Simulation summary

* TaNbP2 (Imm2), Imm2 order with 17% unlike pairs: DFT-r2SCAN configurational energy relative to the ordered Imm2 structure containing 33% unlike pairs 0.511 meV atom⁻¹
* Ta2O5 (Cmmm), -3% uniaxial strain along [100]: PET-OMAD-S (machine-learned potential) volume 13.6 Å^3/atom; vs expt.: unstrained Ta2O5 (Pmmm): volume 12.73 Å³/atom (diffraction)
* PtZrS$_4$ (P2/m), biaxial ε$_∥$ = -1%, (100) plane: PBE+D3(BJ) electron effective mass 0.42 m₀
* HZO (P$\bar{4}$m2), +4.5% shear, axes [001] and [110]: DFT-PBE calculated lowest direct band-gap energy E$_{dir}$ 4.431 eV
* bismuth sulfide, isolated sheet: HSE06@PBE calculated lowest direct band-gap energy E$_{dir}$ 2.041 eV
* rhombohedral LaAlO3 (R-3c), at 2 GPa: DFT-PBEsol theoretical density 6.649 g/cm³, mean nearest-neighbour distance 2.010 Å, minimum pair distance r$_{min}$ around Al sites 1.892 Å; vs expt.: LaAlO3 (pseudocubic perovskite, R-3c) at ambient pressure: density 6.51 g/cm³ (single crystal, 298 K)
* TaSiCSn (P3m1): DFT (LDA) density of electronic states g(E) within roughly 0.4 eV on either side of the Fermi level 0.714 states/eV per atom
* Al$_4$P$_3$As (Amm2): r2SCAN+D4 lowest optical-branch frequency at the BZ center (negative for an imaginary mode) 91.80 1/cm, average electronic part of the relative permittivity 7.521, isotropically averaged refractive index n(λ → ∞) 2.742
* Ni$_2$Lu Laves phase (Fd$\bar{3}$m), uniaxially strained by +0.8% along [001]: PET-OMAD-S (machine-learned potential) strain energy 0.330 meV atom⁻¹, uniaxial normal stress (compression negative) 0.935 GPa
* Ti$_2$PbBaO$_6$ (Pmm2), biaxial ε$_∥$ = +3%, (100) plane: DFT-PBE calculated lowest direct band-gap energy E$_{dir}$ 2.730 eV
* In2Ga2SSe3 (P3m1): DFT (LDA) volume 24.9 Å^3/atom
* Zn$_2$ScAu (Fm$\bar{3}$m): DFT-PBEsol density of electronic states g(E) within roughly 0.2 eV on either side of the Fermi level 0.302 states/eV per atom, avg. Fermi velocity v$_F$ 6.486 10⁵ m/s
* Sn$_8$AuSb (C222): DFT-PBEsol volume 27.3 Å^3/atom
* trigonal Se (P3221): vdW-DF-cx volume 24.2 Å^3/atom; vs expt.: volume 27.26 Å³/atom (diffraction)
* Bi$_4$SeS$_5$, isolated sheet: DFT-PBE (remark: doubtful) E$_{vac}$ − E$_{CBM}$ 5.28 eV
* Al$_2$YLaO$_6$ (I$\bar{4}$2m): DFT-PBEsol electron effective mass 0.63 m₀
* hexagonal barium zirconium selenide, 3 GPa: DFT-HSE06 calculated lowest direct band-gap energy E$_{dir}$ 0.152 eV
* ReSTe (R3m): optB88-vdW lowest optical-branch frequency at the BZ center (negative for an imaginary mode) 105.6 1/cm
* GaB$_5$N$_4$P$_2$ (Amm2): GFN1-xTB (tight binding) (remark: without LO-TO splitting) highest Γ-point phonon frequency 1312 1/cm
* MgZnSn2O6 (R3): mBJ electron effective mass 0.35 m₀
* Sn$_2$TaS$_6$ (P$\bar{3}$m1): DFT-PBE (remark: doubtful: it includes the strain energy of another functional's geometry) ΔH$_f$ -0.52 eV atom⁻¹
* MnCuBaF$_7$ (C2/c): PBE+U volume 14.4 Å^3/atom
* LiSb2NbO6 (P4mm): PBE+D3(BJ) calculated energy band gap 0.57 eV
* HfGeTe4 (Cmc21): HSE06@PBE calculated lowest direct band-gap energy E$_{dir}$ 0.669 eV